First-principles data

At the DFT-r2SCAN level, MnMoHf (Imma) shows an enthalpy of formation of -0.14 eV atom⁻¹.
At the DFT-r2SCAN level, TiCu3Al (P21/m) shows an enthalpy of formation of -0.18 eV atom⁻¹.
At the DFT-r2SCAN level, CuPt-ordered GaAs₀.₅P₀.₅ (R3m) shows an enthalpy of formation of -0.47 eV atom⁻¹.
At the DFT-HSE06 level, Ti₃Sm₂Na₂O₁₀ (I4/mmm) shows an enthalpy of formation of -3.09 eV atom⁻¹.
In the lab, Gd2O2S (P-3m1) shows a formation enthalpy of -1744 kJ/mol (powder, average of compiled experimental values). According to DFT-r2SCAN, hexagonal Gd₂O₂S (P3̄m1) has an enthalpy of formation of -3.43 eV atom⁻¹.
According to r2SCAN+rVV10, In₁₁Sr₃ (Immm) has an enthalpy of formation of -0.43 eV atom⁻¹.
At the DFT-r2SCAN level, Ga₂Pd₃Mg (P3̄m1) shows an enthalpy of formation of -0.68 eV atom⁻¹.
According to DFT-r2SCAN, WHf₇Zn₁₆O₃₂ (C2/m) has an enthalpy of formation of -2.39 eV atom⁻¹.
At the DFT-r2SCAN level, Tm3Co2Si3 (Cmcm) shows an enthalpy of formation of -0.78 eV atom⁻¹.
At the r2SCAN+rVV10 level, ZrCu₂Rb₂S₄ (P4₂/mcm) shows an enthalpy of formation of -1.24 eV atom⁻¹.
At the DFT-r2SCAN level, Sc₆SbSe₅ (C2/m) shows an enthalpy of formation of -1.68 eV atom⁻¹.
According to DFT-r2SCAN, NiMoTi₃ (Cmcm) has an enthalpy of formation of -0.21 eV atom⁻¹.
According to r2SCAN+rVV10, Ni₃MgGdB (P6/mmm) has an enthalpy of formation of -0.37 eV atom⁻¹.
According to r2SCAN+rVV10, K2NiF4-type PbBa₂O₄ has an enthalpy of formation of -2.29 eV atom⁻¹.
At the DFT-r2SCAN level, Ta₂B (I4/mcm) shows an enthalpy of formation of -0.59 eV atom⁻¹.
At the DFT-r2SCAN level, La3Co4Si4 (I-43m) shows an enthalpy of formation of -0.60 eV atom⁻¹.
According to DFT-r2SCAN, Nb₂TiC₂ (C2/c) has an enthalpy of formation of -0.70 eV atom⁻¹.
According to DFT-r2SCAN, Ba2PtO3 (Immm) has an enthalpy of formation of -2.18 eV atom⁻¹.
At the r2SCAN+rVV10 level, Na14AuCd (P4/mmm) shows an enthalpy of formation of -0.02 eV atom⁻¹.
According to DFT-r2SCAN, Ba3RhZn3 (Cmcm) has an enthalpy of formation of -0.27 eV atom⁻¹.
According to PBE0, Zr7Nb(P2O7)8 (P-1) has an enthalpy of formation of -2.75 eV atom⁻¹.
At the r2SCAN+rVV10 level, In₄ZnP₄S (R3m) shows an enthalpy of formation of -0.44 eV atom⁻¹.
According to r2SCAN+rVV10, SrPbO2 (P21/m) has an enthalpy of formation of -2.10 eV atom⁻¹.
At the r2SCAN+rVV10 level, Al₈In₃VSb₁₂ (P1) shows an enthalpy of formation of -0.17 eV atom⁻¹.